[GGA-PBEsol] CuNbO3 (C2/m), +2.4% biaxial strain in the (001) plane: cell volume per atom = 14.4 Å³/atom [experimental value: unstrained CuNbO3 (C2/m): volume = 13.54 Å³/atom (diffraction)]
[r2SCAN+D3(BJ)] SnGe2As3 (Cm): cell volume per atom = 24.9 Å³/atom
[PET-OMat-S (machine-learned potential)] Hg5S3Te2 (Imm2): cell volume per atom = 30.6 Å³/atom
[DFT-LDA] Cd2Sn2As2BiSb (C2), at 2 GPa: cell volume per atom = 29.7 Å³/atom
[GGA-PBEsol] L12 TiPt3 (Pm-3m), at 4 GPa: cell volume per atom = 14.6 Å³/atom [experimental value: TiPt3 (Pm-3m) at ambient pressure: volume = 14.80 Å³/atom (diffraction)]
[AM05] Hf2C (P-3m1): cell volume per atom = 16.1 Å³/atom
[HSE03] wurtzite AlAs (P63mc): cell volume per atom = 22.9 Å³/atom [experimental value: AlAs (F-43m): volume = 22.67 Å³/atom (diffraction)]
[HSE] TaRh (Pmma): cell volume per atom = 15.6 Å³/atom
[GFN1-xTB (tight binding)] Al4P3As (R-3m): cell volume per atom = 17.1 Å³/atom
[MACE-MPA-0 (machine-learned potential)] Na2ZnSnTe4 (I-4): cell volume per atom = 36.7 Å³/atom
[HSE] Sr2Sn4Sb3As (Cm): cell volume per atom = 31.4 Å³/atom
[DFT-LDA] Li2Ga (Cmcm), -2% uniaxial strain along [010]: cell volume per atom = 14.1 Å³/atom [experimental value: unstrained Li2Ga (Cmcm): volume = 15.83 Å³/atom (diffraction)]
[r²SCAN] RhAl3 (Cmcm): cell volume per atom = 14.4 Å³/atom
[AM05] Zr2P2O (C2/m): cell volume per atom = 18.1 Å³/atom
[HSE] Zn2SnSe4 (P-42m): cell volume per atom = 25.9 Å³/atom
[GGA-PBEsol] Ti2ZnGe3 (Amm2), -2% biaxial strain in the (100) plane: cell volume per atom = 14.9 Å³/atom
[r²SCAN] beta-Pt2Si: cell volume per atom = 14.6 Å³/atom [experimental value: Pt2Si (I4/mmm): volume = 15.49 Å³/atom (diffraction)]
[PET-MAD-S 1.6 (machine-learned potential)] TaRu2Sb (P4/mmm): cell volume per atom = 16.1 Å³/atom
[SevenNet-l3i5 (machine-learned potential)] Mg2ZnCdTi2O8 (Imm2): cell volume per atom = 11.6 Å³/atom
[GGA-PBEsol] ScRuNiAl (F-43m): cell volume per atom = 13.9 Å³/atom
[HSE12+SOC] CdSb2 (P43212): cell volume per atom = 35.7 Å³/atom
[MEAM (force field)] Nb: cell volume per atom = 18.0 Å³/atom [experimental value: volume = 17.98 Å³/atom (diffraction)]
[r²SCAN] H4PbNCl3 (R3): cell volume per atom = 19.6 Å³/atom
[HSE] Ir2AgAuSn8 (I4/mmm): cell volume per atom = 23.1 Å³/atom
[r²SCAN] Zn2GeTe4 (I-42m), +1.5% uniaxial strain along [100]: cell volume per atom = 31.2 Å³/atom
[HSE] ScBi3As4O16 (P2): cell volume per atom = 12.5 Å³/atom
[BEEF-vdW] Hf3S5Se (R3): cell volume per atom = 24.8 Å³/atom
[PET-OMat-S (machine-learned potential)] Ag3NbS2Te2 (C2): cell volume per atom = 28.0 Å³/atom
[HSE] TaRuRh2 (P4/mmm): cell volume per atom = 14.3 Å³/atom
[r2SCAN+D4] SrCaCdI6 (P312): cell volume per atom = 41.6 Å³/atom
[r2SCAN+rVV10] BaCrF6 (R-3m): cell volume per atom = 13.6 Å³/atom [experimental value: volume = 13.83 Å³/atom (diffraction)]
[PET-OMat-S (machine-learned potential)] Hf5Zr3S4 (Cm): cell volume per atom = 19.7 Å³/atom